crystal & space group & case & experiment & theory & remark & result \\
\hline
orthorhombic CrTiO$_4$ & Cmmm, No. 65 & - & - & r2SCANh & - & volume per atom 10 Å³/atom \\
triclinic LaVS$_4$ & P1, No. 1 & - & - & r2SCAN+rVV10 & - & density ρ 4.25 g/cm^3; ΔE vs. competing phases 147 meV atom⁻¹; cohesive energy (E$_{coh}$) 5.06 eV per atom \\
hexagonal Gd$_3$In$_5$O$_{12}$ & P$\bar{6}$m2, No. 187 & - & - & DFT-r2SCAN & the magnetic order is undecided & net magnetic moment μ 1.1 Bohr magnetons per atom \\
rhombohedral TiVO$_3$ & R3c, No. 161 & - & - & r2SCAN+U & - & G-modulus 83 GPa; Young's modulus of elasticity 217 GPa \\
rhombohedral Ni$_2$GeTe$_5$ & R$\bar{3}$m, No. 166 & - & - & r2SCAN+rVV10 & - & net magnetic moment μ 0.0 Bohr magnetons per atom \\
trigonal FePd$_2$Al$_3$ & P$\bar{3}$m1, No. 164 & - & - & DFT-r2SCAN & - & computed band gap 0.0 eV \\
orthorhombic FeOCl & Pca2$_1$, No. 29 & - & FeOCl (Pmmn): volume 16.47 Å³/atom (diffraction) & r2SCAN+U+rVV10 & - & volume per atom 20 Å³/atom \\
trigonal MnF$_2$ & P$\bar{3}$1m, No. 162 & - & MnF2 (P42/mnm): formation enthalpy -795 kJ/mol, or -2.747 eV/atom (single crystal, 298 K) & r2SCAN+U & - & ΔH$_f$ -2.9 eV per atom \\
hexagonal TiFe$_2$ZnC$_2$ & P6$_3$/mmc, No. 194 & - & - & DFT-r2SCAN & - & bulk modulus K 187 GPa \\
hexagonal Y$_3$NiBS$_7$ & P6$_3$, No. 173 & - & - & DFT-HSE06 & - & computed band gap 2.7 eV \\
triclinic Fe$_2$Re$_4$O$_{16}$(O$_2$)·12H$_2$O & P$\bar{1}$, No. 2 & - & - & r2SCAN+rVV10 & - & density ρ 3.46 g/cm^3; ΔE vs. competing phases 24 meV atom⁻¹; cohesive energy (E$_{coh}$) 4.32 eV per atom \\
tetragonal Sr$_3$YCu$_8$O$_{16}$ & P$\bar{4}$, No. 81 & - & - & DFT-r2SCAN & - & ΔH$_f$ -1.6 eV per atom \\
orthorhombic Sr$_2$Mg$_3$S$_5$ & Pnnm, No. 58 & - & - & DFT-r2SCAN & - & computed band gap 3.0 eV \\
hexagonal CrFeAs & P$\bar{6}$2m, No. 189 & double counting: fixed, kelvin: 600 & CrFeAs (P-62m): band gap 0 eV (metallic, no gap) & PBEsol+DMFT at 600 K with a fixed double counting, paramagnetic & - & energy gap from paramagnetic DMFT 0.0 eV; long-lived local magnetic moment (DMFT) 3.70 μB; instantaneous on-site magnetic moment m$_{inst}$ (DMFT) 3.9 μB \\
FeCoGe4 & No. 125 & double counting: fixed, kelvin: 600 & - & r2SCAN+DMFT at 600 K with a fixed double counting, paramagnetic & - & energy gap from paramagnetic DMFT 0.0 eV; DMFT quasiparticle mass enhancement m*/m$_b$ 1.47; largest long-lived local moment of the paramagnet along a single axis from dynamical mean-field theory 0.56 μB \\
tetragonal Co$_3$Ga$_4$ & P4/mmm, No. 123 & - & - & DFT-r2SCAN & - & net magnetic moment μ 0.0 Bohr magnetons per atom \\
orthorhombic SrLaCuN$_2$ & Pnma, No. 62 & - & - & DFT-r2SCAN & - & computed band gap 0.9 eV \\
Co5Ni & P-62m & (11-20) surface & - & DFT-r2SCAN & - & surface energy 2.4 J/m^2 \\
monoclinic ZrSi$_2$S$_6$ & P2$_1$/c, No. 14 & - & - & r2SCAN+rVV10 & - & ΔH$_f$ -1.1 eV per atom \\
monoclinic Ca$_2$TiSe$_4$ & P2$_1$, No. 4 & - & - & DFT-r2SCAN & - & ΔH$_f$ -1.8 eV per atom \\
triclinic Be$_2$As$_2$O$_7$ & P$\bar{1}$, No. 2 & - & - & DFT-r2SCAN & - & G-modulus 129 GPa; Young's modulus of elasticity 318 GPa \\
Au2RuMoO6 & No. 2 & - & - & r2SCAN+U & - & net magnetic moment μ 0.0 Bohr magnetons per atom \\
hexagonal TiCrGe & P$\bar{6}$2m, No. 189 & - & - & DFT-r2SCAN & - & largest site-resolved magnetic moment 2.46 μB; saturation magnetization 0.45 T; absolute DOS spin polarization at E$_F$ 6 %; ferromagnetic stabilization energy relative to the lowest competing magnetic order 145.6 meV per magnetic atom \\
orthorhombic In$_2$SiO$_5$ & Pnma, No. 62 & - & - & DFT-r2SCAN & - & net magnetic moment μ 0.0 Bohr magnetons per atom \\